First-principles data

Compound & Space group & Case & Method & Remark & Result & observed \\
\hline
Ag$_{3}$La$_{4}$Pd$_{2}$Zn$_{3}$ & No. 42 & - & SCAN+rVV10 & - & density of states N(E) averaged over approximately E$_{F}$ ± 0.4 eV 0.649 states/eV per atom & - \\
As$_{2}$Au$_{2}$Ca & No. 139 & - & MACE-MPA-0 (machine-learned potential) & doubtful: it relaxed to a cell whose proportions differ from the given one's by over 8% & V/N 21.9 Å³/atom & - \\
Mo2SeTe3 & Pm & - & rVV10 & - & computed band gap 0.00 eV & - \\
AgH$_{6}$RhSr & No. 216 & - & optB88-vdW & - & conduction-band effective mass 0.59 m₀ & - \\
Ti2WAl5 & Pmm2 & - & rev-vdW-DF2 & - & density of states N(E) averaged over approximately E$_{F}$ ± 0.2 eV 0.574 states/eV per atom & - \\
phase III KNO$_{3}$ & - & - & DFT-r2SCAN & - & V/N 14.9 Å³/atom & volume 15.53 Å³/atom (298 K, diffraction) \\
Ca$_{2}$LaNbO$_{6}$ & No. 12 & - & DFT-HSE06 & - & computed smallest direct gap 4.678 eV & - \\
IrSnSe & P21/c & - & SevenNet-0+D3(BJ) (machine-learned potential) & - & ΔH$_{f}$ -0.48 eV/atom & - \\
CsZnAs & Cmcm & - & DFT-HSE06 & - & computed band gap 1.00 eV & - \\
Al$_{4}$CuRh$_{2}$ & No. 65 & - & PET-OMat-S (machine-learned potential) & - & frequency of the lowest Γ-point optical mode (negative values denote imaginary frequencies) 105.8 1/cm & - \\
Cu3Au-type Ir$_{3}$Sc & - & - & r²SCAN+rVV10 & - & density of states N(E) averaged over approximately E$_{F}$ ± 0.2 eV 0.972 states/eV per atom; mean Fermi velocity ⟨v$_{F}$⟩ 4.167 10⁵ m/s; Drude plasma energy ħω_p averaged over directions 6.571 eV; direction-averaged resistivity scaling figure of merit (ρ$_{0λ}$) 6.148 10⁻¹⁶ Ω m² & - \\
Al$_{3}$As$_{3}$Ga$_{2}$Sb$_{2}$ & No. 8 & under biaxial strain of +1% in the (001) plane & DFT-r2SCAN & - & E$_{strain}$ 1.936 meV per atom; mean in-plane stress σ$_{∥}$ (positive = tensile) 1.218 GPa & - \\